Simulation summary

formula  symmetry  case  functional  remark  result  observed
ScIn5N6  Pmm2  -  MACE-MPA-0 (machine-learned potential)  -  bulk modulus K 111 GPa  -
barium tungstate  P2_1/m  N_O defect (site 2 of 3), 1 of 16 replaced  DD-r2SCANH  -  calculated HOMO-LUMO energy gap ΔE_HL 2.484 eV; net magnetic moment of the simulation cell (spin only) 1 Bohr magnetons; largest local magnetic moment (spin contribution) 0.551 Bohr magnetons  -
RhBiF6  R-3  Hf_Bi defect, 1 of 4 replaced  LDA  -  net magnetic moment of the simulation cell (spin only) 1 Bohr magnetons; largest local magnetic moment (spin contribution) 0.258 Bohr magnetons  -
Pd3RhHf4  Pm  -  r2SCAN  -  electronic DOS in a window of about ±0.4 eV centered on the Fermi energy 0.711 states/eV per atom  -
CdK2Cs2P2  R-3m  (11-20)-oriented surface, film thickness 8.6 Å  HSE06  -  EA 2.02 eV  -
Sn3NbS7Se  P3m1  Te_Se defect, 1 of 4 replaced  r2SCAN+D3(BJ)  -  a 3.613 Å; cell parameter along the c axis 24.17 Å; average nearest-neighbor distance at the 3-coordinate dopant site 2.835 Å; volume change per atom 0.943 %  -
SnSi7C8  C2  neutral V_Si defect (site 4 of 4), 48-atom supercell, referenced to the pure elements  r2SCAN  -  formation energy E_f 7.83 eV  -
MgCdSSe  Pmn21  (100) surface, 8.3 Å film  LDA  -  EA 4.11 eV  -
Al2GaB2N5  Imm2  Zn_Ga defect, 1 of 5 replaced  AM05  doubtful: the moment doesn't fit the electron count, so bands are partly filled on this k-mesh  net magnetic moment of the simulation cell (spin only) 0.776 Bohr magnetons; largest local magnetic moment (spin contribution) 0.230 Bohr magnetons  -
Li2O  Pnma  Ir substituting for Li (3-fold site), 12.5% Ir  r2SCAN  -  average nearest-neighbor distance at the 3-coordinate dopant site 2.122 Å; volume change per atom 23.82 %  -
Pt3PdSe8  R-3  -  PBEsol  doubtful: differences from other cells or methods may come from unequal k-meshes, smearings or other settings  bulk modulus K 123 GPa  -
GaScY2N  P4/mmm  -  LDA  -  electronic DOS in a window of about ±0.4 eV centered on the Fermi energy 0.448 states/eV per atom  -
fergusonite yttrium niobate  C2/c  -  sX-LDA  -  calculated widest band gap in the vicinity of the Fermi level 4.967 eV; calculated HOMO-LUMO energy gap ΔE_HL 4.967 eV  band gap 4.55 eV (monoclinic fergusonite, powder, UV-vis diffuse reflectance)
HgGeSe  Pmn2_1  -  r2SCAN  doubtful: it relaxed to a cell whose proportions differ from the given one's by over 8%  lowest zone-center optical phonon frequency (negative if imaginary) 14.04 cm⁻¹  -
CuAgLaGe2  I-4m2  (100)-oriented surface, film thickness 8.5 Å  SevenNet-0 (machine-learned potential)  -  surface energy σ 0.91 J/m^2  -
Zr5Ge3  P63/mcm  Sr substituting for Zr (8-fold site), 1 in 20  PBEsol  -  electronic DOS in a window of about ±0.4 eV centered on the Fermi energy 0.572 states/eV per atom  -
Al2Ga3InN6  P31m  P_N defect (next to 1 Al and 3 Ga), 1 of 18 replaced  HSE06  doubtful: it includes the strain energy of another functional's geometry  energy of substitution 2.27 eV  -
Ga2Se3S2  Cm  -  LC-ωPBE  -  calculated band gap 7.37 eV  -
InCu  P6/mmm  (10-10)-oriented surface, film thickness 6.1 Å  WC  -  work function φ 3.93 eV  -
Cd3MgSe3Te  P3m1  As_Se defect (site 3 of 3), 1 of 12 replaced  GAM  -  energy of substitution 1.88 eV  -
Co6IrCu2Ru6  Cm  -  PET-OMat-S (machine-learned potential)  not the ground state  arithmetic mean of the Voigt and Reuss shear moduli 109.2 GPa; E_Hill 276.8 GPa; maximum zone-centre phonon frequency ω_max of the modelled cell 247.5 cm⁻¹; alloy formation enthalpy from the R3m parent compounds Ru2IrCo2 and Ru2CuCo2 21.76 meV per atom; polycrystalline Poisson's ratio ν (Hill average) 0.267; longitudinal sound velocity v_l (polycrystalline) 5.524 km s⁻¹  -
La2SbO2  I4/mmm  (101)-oriented surface, film thickness 7.7 Å  HSE06  doubtful: the cells may differ in a second way, such as a distortion that only some of them made, so their differences needn't come from the stated change  work function φ 1.69 eV  -
SnPbSe2  P2/m  S_Se defect (site 4 of 4), 1 of 16 replaced  r2SCAN  doubtful: it includes the strain energy of another functional's geometry  energy of substitution 0.00 eV  -
Al8Mo3  C2/m  Si_Al defect (site 2 of 4), 1 of 24 replaced  SevenNet-0 (machine-learned potential)  -  energy of substitution -0.18 eV  -
PtRaCl6  R-3m  -  DD-r2SCANH  -  calculated band gap 3.86 eV  -
PtMgBaGe2  I-4m2  (100)-oriented surface, film thickness 6.6 Å  r2SCAN+SOC  -  work function φ 3.37 eV  -
Hf2RuAu6  C2/m  (001) surface, 12.4 Å film  HSE06  -  electronic DOS in a window of about ±0.2 eV centered on the Fermi energy 0.249 states/eV per atom  -
MnCr2  -  (0001) film, thickness ≈ 12 Å, indexed as {111} in the underlying cubic cell, V substituted for the outermost Cr  MS1  -  work function φ 3.42 eV  -
CdBeSe2  Pna2_1  (100)-oriented surface, film thickness 16.8 Å  SCAN  -  EA 3.74 eV  -
L10 NiCo  P4/mmm  -  rMGGAC  -  net magnetization 1.30 μB/atom  NiCo (alloy, Fm-3m): saturation moment per atom 1.235 μB (magnetic induction)
SnCd3Se4  I-42m  (100)-oriented surface, film thickness 6.2 Å  r2SCAN+D3(BJ)  -  EA 4.82 eV  -
Zr2Ni2P3  P-1  -  PBEsol+DMFT  -  highest long-lived on-site d-electron moment in the paramagnetic (PM) phase 0.047 Bohr magnetons; largest equal-time local magnetic moment of any d shell 0.992 Bohr magnetons  -